Measurements on Te (P3121) find a volume of 33.77 Å³/atom (diffraction). When trigonal Te (P3121) is calculated with r2SCAN+D3(BJ), the volume is 34 Å³/atom.
When rhombohedral STeW (R3m) is calculated with GW (G0W0 from PBE), the calculated band gap is 0.8 eV.
When monoclinic O6TiZn2Zr (C2/m) is calculated with HSEsol, the calculated smallest direct gap is 4.097 eV.
As measured, unstrained InTe (I4/mcm) has a band gap of 0.22 eV (polycrystal, optical absorption). We ran rev-vdW-DF2 on hexagonal InTe (P63/mmc) (at the lattice parameters of InSe) and found that its calculated band gap is 0.0 eV.
We ran PBEsol on ZrGeO4 (I41/a) and found that its mean electron effective mass is 0.85 m_e.
When hexagonal CrMoTe4 (P-6m2) is calculated with rev-vdW-DF2, the calculated band gap is 0.0 eV.
We ran PET-OMat-S (machine-learned potential) on tetragonal NiPtRu2 (P4/mmm) (uniaxially strained by +2.4% along [100], zero transverse strain) and found that its energy relative to the unstrained cell is 8.807 meV/atom and its uniaxial stress, positive in tension is 8.409 GPa.
When rhombohedral AlLaO6Sc2 (R3) is calculated with MS2, the calculated band gap is 4.8 eV.
We ran GFN1-xTB (tight binding) on monoclinic ordered Hf0.25Ti0.75O2 (Cm) (+2.25% shear deformation between [100] and [010]) and found that its calculated smallest direct gap is 2.044 eV.
In experiments on Ag (Fm-3m), the longitudinal speed of sound is 3700 m/s (298 K, approximate typical value), the transverse speed of sound is 1610 m/s (298 K) and the Debye temperature is 226 K. When hcp Ag (P63/mmc) (hexagonal close-packed starting structure) is calculated with SCC-DFTB (tight binding), the longitudinal speed of sound in a polycrystal is 3.747 km/s, the transverse speed of sound in a polycrystal is 1.386 km/s and the elastic Debye temperature is 174.7 K.
When S3Sb2 (Pnma) is measured, the volume is 24.36 Å³/atom (diffraction). We ran vdW-DF-cx on rhombohedral S3Sb2 (R-3m) and found that its volume is 24 Å³/atom.
When Ge2SbAlSe5 (P3m1) is calculated with MACE-MPA-0 (machine-learned potential) (remark: doubtful: it includes the strain energy of another functional's geometry), the formation energy is -0.4 eV/atom.
We ran PET-OMat-S+D3(BJ) (machine-learned potential) on rhombohedral BiS3Sb3Te3 (R3m) and found that its volume is 28 Å³/atom.
We ran PBEsol on wurtzite CdSe (P63mc) (+1% uniaxial strain along [0001]) and found that its mean transverse strain is -0.320 %.
We ran PBEsol on tetragonal PbS6SrTi2 (P4/mmm) (at a pressure of 1 GPa) and found that its volume is 21 Å³/atom.
When rhombohedral AlGaN5Sc3 (R3m) is calculated with r2SCAN+rVV10, the hole mass (harmonic mean over directions) is 0.668 m_e.
We ran revPBE on FeNiCdZn (Pmm2) and found that its net magnetic moment is 0.8 μB/atom.
When TaTi2Se6 (C2/m) is calculated with r2SCAN+rVV10, the formation energy is -1.2 eV/atom.
When hexagonal C6TaV4W (P-6) is calculated with r2SCAN, the volume is 10 Å³/atom.
We ran PET-OMat-S (machine-learned potential) on monoclinic FeNbO8V2 (C2/m) (remark: not the ground state) and found that its shear modulus (Hill average) is 91.01 GPa and its Young's modulus (Hill average) is 237.4 GPa.
When B6Ni21Zr2 (Fm-3m) is measured, the volume is 10.35 Å³/atom (diffraction). When tau-B6Ni21Zr2 is calculated with PBE, the volume is 10 Å³/atom.
When orthorhombic BeInN (Cmce) is calculated with PET-MAD-S 1.6 (machine-learned potential) (remark: without LO-TO splitting), the highest zone-center phonon frequency is 1065 cm-1.
When orthorhombic Al2B3N4P (Imm2) (+1.12% shear deformation between [001] and [100]) is calculated with PBE (remark: doubtful), the mean electronic relative permittivity is 6.229 and the long-wavelength refractive index (mean over directions) is 2.496.
We ran PBE+D3(BJ) on trigonal SeSnTe (P3m1) (-0.75% strain applied along the [1-100] axis) and found that its lattice constant a is 4.094 Å, its lattice constant c is 5.572 Å, its density is 6.650 g/cm³, its mean distance to the nearest neighbour is 2.886 Å, its shortest distance from Te to its first shell of neighbours is 2.966 Å and its longest distance from Te to its first shell of neighbours is 3.242 Å.